Cs2PbBrI3 [Immm], (100) surface, 8.8 Å film | LDA | E_vac − E_CBM 3.6 eV
RhBiSe (rhodium bismuth selenide) [P213], (001) surface plane, 9.4 Å film | r2SCAN | E_vac − E_CBM 4.6 eV
ZrSe2Br2 [P-1], 2D sheet, 1 layer | SCAN+rVV10 | E_vac − E_CBM 4.4 eV
digallium pentatelluride (Ga2Te5) [I4/m], (101) surface plane, 10.3 Å film | r2SCAN | E_vac − E_CBM 4.3 eV
inverse perovskite Sr3GeO [Pnma], (001) surface plane, 14.1 Å film | r2SCAN | E_vac − E_CBM 1.6 eV
Sc2AlNbO7 (scandium aluminum niobium oxide) [Cm], (010) surface plane, 4.4 Å film | r2SCAN | E_vac − E_CBM 2.0 eV
InAl3As2Sb2 [R3m], (11-20) surface plane, 8.5 Å film | PBEsol | E_vac − E_CBM 4.2 eV
MgCdSSe [Pm], (010) surface, 6.2 Å film | HSE06 | E_vac − E_CBM 3.4 eV
KLiO (potassium lithium oxide) [Cmce], (001) surface plane, 6.4 Å film | HSE06 | E_vac − E_CBM 1.5 eV
CsPbI3 [Cmcm], (100) surface, 9.4 Å film | PBEsol | E_vac − E_CBM 3.3 eV
SrCaMgAsSb [Cmc21], (100) surface plane, 9.0 Å film | LDA | E_vac − E_CBM 2.9 eV
Pt3TeS2Se3, 2D sheet | HSE06 (remark: doubtful) | E_vac − E_CBM 4.0 eV
SrMg3SnN4 (strontium magnesium tin nitride) [Cm], (010) surface plane, 6.9 Å film | r2SCAN+rVV10 | E_vac − E_CBM 3.6 eV
Na3BiO4 (sodium bismuth oxide) [P2/c], (010) surface plane, 13.4 Å film | r2SCAN | E_vac − E_CBM 3.5 eV
BiSeI [P21/m], sheet, 2 layers | LAK | E_vac − E_CBM 4.3 eV; vs measured: BiSeI (Pnma): electron affinity 4.1 eV (film, UPS ionisation energy minus the measured optical gap)
TeAsCl, sheet | LDA (remark: doubtful) | E_vac − E_CBM 3.9 eV